W2RuCuAl4 [No. 25] by r2SCAN => lattice parameter a 2.937 angstrom, b lattice parameter 4.345 angstrom, cell parameter along the c axis 8.920 angstrom
SrAu3Sn3 [No. 59], (010) surface plane, film thickness 11.2 Å by SevenNet-0 (machine-learned potential) => surface energy 0.49 J/m²
Ca3MgNb2N6 [P1] by r2SCAN => crystallographic density D_x 3.855 g cm⁻³, average distance from each atom to its closest neighbor 2.060 angstrom, lattice parameter a 6.012 angstrom, b lattice parameter 6.112 angstrom, cell parameter along the c axis 6.195 angstrom, average distance from Ca to its 5 nearest neighbors 2.405 angstrom
hexagonal diamond Si [P63/mmc], Te substituting for Si, 1 in 72 by r²SCAN+rVV10 => calculated largest spacing between adjacent energy levels near the Fermi level 0.261 eV, calculated highest occupied to lowest unoccupied eigenvalue gap 0.000 eV; vs expt.: undoped Si (4-layer polytype, P63/mmc): band gap 1.2 eV (optical transmission)
Co3Ni2 [R-3m] by GAM => calculated energy band gap 0.00 eV
Zn7Al [I4/mmm], (100) surface, 5.8 Å film by r²SCAN+D3(BJ) => surface energy 1.32 J/m²
Li2PdBr6 [No. 162], ultrathin sheet, 3-layer by rVV10 => VBM depth below vacuum 7.05 eV
Fe2CoPt [No. 119], neutral missing iron atom (VFe) (site 2 of 2), periodic cell with 36 atoms by r2SCAN => mean outward displacement of first-shell atoms from the defect site -0.044 angstrom, maximum host-atom displacement 0.152 angstrom
YbBi2O4Br [P4/mmm], neutral Br interstitial, 32-atom cell, from the pure elements by r2SCAN (remark: doubtful: the result may have an error that comes from the set-up or the analysis) => formation enthalpy 2.70 eV
monoclinic InVO4 [No. 12] by HISS => calculated largest spacing between adjacent energy levels near the Fermi level 5.418 eV, calculated highest occupied to lowest unoccupied eigenvalue gap 5.418 eV
HfTi2Fe3Ir2RhGa3 [Cm] by MACE-MPA-0 (machine-learned potential) => formation energy -0.57 eV per atom
HgZnTe2 [I-42d], (110) surface, 6.7 Å film by r2SCAN => CBM depth below vacuum 3.76 eV
Mo10Si5P [No. 5], neutral missing silicon atom (VSi) (next to 10 Mo), periodic cell with 32 atoms by r²SCAN+D3(BJ)-ATM => DOS within ~0.4 eV of E_F 0.615 states/eV per atom
NbS [P3m1], Zn substituting for Nb, 1 in 18 by r²SCAN+SOC => DOS within ~0.4 eV of E_F 0.582 states/eV per atom
delta-Al3Ni2, germanium at the nickel position (GeNi), 1-in-12 replacement by AM05 (remark: doubtful: it includes the strain energy of another functional's geometry) => substitutional energy 1.85 eV
Fe5Co3B8 [No. 25] by r2SCAN (remark: doubtful: it includes the strain energy of another functional's geometry) => formation energy -0.23 eV per atom
La3SbO3 [No. 12] by HSE06 => calculated energy band gap 1.35 eV
NbSn2S6, aluminum at the tin position (AlSn) in a sheet, 1-in-8 replacement by r2SCAN => DOS within ~0.4 eV of E_F 0.218 states/eV per atom
WNi2Cu [P4/mmm] by PBEsol (remark: without LO-TO splitting) => top zone-centre optical mode 272 cm-1
YPt2In [P21/m] by PBEsol => formation energy -0.91 eV per atom
Ti4AuAsN2 [P-6m2], (11-20) surface, 4.6 Å film by PBEsol => work function φ 3.82 eV
NaCuZrTe3 [No. 62], (001) surface plane, film thickness 16.3 Å by PBEsol => work function φ 4.45 eV
Ca4Al2N [I41/amd], (110) surface, 5.1 Å film by LDA (remark: doubtful: it includes the strain energy of another functional's geometry) => surface energy 0.99 J/m²
Sc6AsS5 [No. 12], (010) surface plane, film thickness 5.5 Å by BEEF-vdW (remark: doubtful: it includes the strain energy of another functional's geometry) => surface energy 1.04 J/m²
Ta2NbC3 [No. 63], (001) surface plane, film thickness 8.9 Å by LDA => DOS within ~0.2 eV of E_F 0.356 states/eV per atom
AgAlTe2 [No. 31] by PBEsol => formation energy -0.22 eV per atom
Mg2Cd3STe4 [No. 8], antimony at the magnesium position (SbMg), 1-in-6 replacement by LDA => total spin magnetic moment of the cell 0.981 μB, largest local magnetic moment (spin contribution) 0.242 μB
B3P2As [P3m1], (11-20) surface, 6.5 Å film by WC (remark: doubtful: it includes the strain energy of another functional's geometry) => surface energy 1.95 J/m²
Ag3GaBi3S8 [No. 166], neutral gallium self-interstitial (Ga(i)), periodic cell with 30 atoms by r²SCAN+D3(BJ)-ATM => DOS within ~0.4 eV of E_F 0.087 states/eV per atom
InGa4Al3P8 [No. 115], neutral interstitial hydrogen (H(i)), periodic cell with 32 atoms by HSE06 => calculated largest spacing between adjacent energy levels near the Fermi level 0.939 eV, calculated highest occupied to lowest unoccupied eigenvalue gap 0.000 eV
Ga3AlP4 [C2221], Pb substituting for Al, 1 in 8 by HSE06 => calculated largest spacing between adjacent energy levels near the Fermi level 1.584 eV, calculated highest occupied to lowest unoccupied eigenvalue gap 0.000 eV
InGa3Te2Se2 [Cm], sheet, 1 layer by HSE06+D3 => calculated energy band gap 1.55 eV